At the r2SCAN level, the (210) surface of Fe2TiAl [Fm-3m] shows a work function Φ of 3.98 eV. At the r2SCAN level, TiFeSb [Pnma] shows a G of 43 GPa and a tensile modulus of 113 GPa. At the r2SCAN+rVV10 level, dicalcium nitride (Ca2N) [Pa-3] shows a formation energy of -0.58 eV atom⁻¹. According to r2SCAN, Zr20Sb12N3Br [P-31m] has a K_0 of 113 GPa. At the r2SCAN level, interstitial hydrogen (H_i) in Mg2B [P-3m1] shows a change in total magnetization of the cell upon insertion of one H atom of 0.00 μB. According to G0W0@r2SCAN (with r2SCAN's spin-orbit coupling added), Sb2Si2O7 [C2/m] has a calculated G0W0+SOC direct band gap of 4.24 eV and a calculated difference between the direct and fundamental band gaps (G0W0+SOC) of 0.11 eV. At the HSE06 level, AlGaO3 [P2/c] shows a formation energy of -2.53 eV atom⁻¹. According to r2SCAN+rVV10, half-Heusler PdZrGe(311) (remark: may be polar) has a specific surface energy of 2.20 J m⁻². At the r2SCAN+rVV10 level, SnMgCa3Te5 [P3m1] shows a K_0 of 44 GPa. At the r2SCAN+rVV10 level, BiGeTe3 [R-3] shows a G of 14 GPa and a tensile modulus of 35 GPa. At the r2SCAN level, the (001) surface of Mo3Au2Si6 [Immm] shows a specific surface energy of 1.16 J m⁻². At the r2SCAN level, Mg4Co2Rh5P6 [I4/mmm] shows a net spin moment of 0.00 μB per atom. At the r2SCAN+rVV10 level, Li7TaO6 [P-1] shows a formation energy of -2.43 eV atom⁻¹. At the r2SCAN level, Ru4YLaSi4 [P4mm] shows a formation energy of -0.81 eV atom⁻¹. According to r2SCAN, Ta6Sr4O19 [I23] has an atomic volume of 14.6 Å^3/atom. At the r2SCAN level, Ir4Co5 [Cmcm] shows a largest site-resolved magnetic moment of 2.03 μB, a magnetisation μ_0M of 0.00 T, a magnitude of the spin polarisation P at the Fermi energy of 0.00 % and an energy change from FM to the most stable non-FM ordering of -19 meV per magnetic atom. According to r2SCAN, Al17PdCo21Te2 [P3m1] has a formation energy of -0.44 eV atom⁻¹. According to r2SCAN, Cu23Au7Tl2 [I4/mmm] has a net spin moment of 0.00 μB per atom. According to r2SCAN, W2Ti3C4N [Pmma] has a ρ_calc of 9.50 g/cm^3, an energy relative to competing phases of 3 meV/atom, an atomization energy per atom of 7.40 eV atom⁻¹ and a density of states at the Fermi level of 0.29 per eV per atom. According to r2SCAN, ZnPt2Co [P4/mmm] has a G of 73 GPa and a tensile modulus of 195 GPa. At the r2SCAN+rVV10 level, InTa8Te [Cmcm] shows an atomic volume of 19.6 Å^3/atom. According to PBEsol, W2Ta6TlSi8N20 [P-6m2] has a K_0 of 117 GPa. At the r2SCAN+rVV10 level, Si13Se2 [P-4m2] shows a ρ_calc of 2.73 g/cm^3, an energy relative to competing phases of 39 meV/atom and an atomization energy per atom of 4.60 eV atom⁻¹. At the r2SCAN level, Pd6SrNaSi(100) [F-43m] shows a specific surface energy of 1.29 J m⁻². According to r2SCAN, Al2GaMn [I4/mmm] has a ρ_calc of 5.07 g/cm^3, an energy relative to competing phases of 23 meV/atom, an atomization energy per atom of 3.49 eV atom⁻¹ and a density of states at the Fermi level of 0.33 per eV per atom. According to r2SCAN, Re4NbTa3(100) [I4/mmm] has a specific surface energy of 3.38 J m⁻². According to HSE06, ilmenite sodium antimonate [R-3] has an atomic volume of 13.1 Å^3/atom. In the lab, it shows a volume of 12.92 Å³/atom (diffraction). According to r2SCAN, Ta5Ti16LiC14O9 [P1] has a ρ_calc of 7.12 g/cm^3, an energy relative to competing phases of 5 meV/atom, an atomization energy per atom of 7.23 eV atom⁻¹ and a density of states at the Fermi level of 0.30 per eV per atom. At the r2SCAN level, Hg4Zr2Hf3C4(0001) [R-3m] shows a specific surface energy of 0.39 J m⁻². At the r2SCAN level, Ti11Hf31Bi2O88 [P1] shows a ρ_calc of 8.98 g/cm^3, an energy relative to competing phases of 42 meV/atom and an atomization energy per atom of 7.33 eV atom⁻¹. At the HSE06 level, Gd3ErTi4O14 [R-3m] (remark: 4f levels left out) shows a calculated band gap of 4.42 eV. According to RPA, on RPBE's structures, Co2LiO4 spinel(100) (sites: 1) has an oxygen adsorption energy in the random phase approximation of 2.55 eV, a chlorine adsorption energy in the random phase approximation of -0.25 eV and an oxygen adsorption energy minus chlorine adsorption energy within the random-phase approximation (RPA) of 2.80 eV.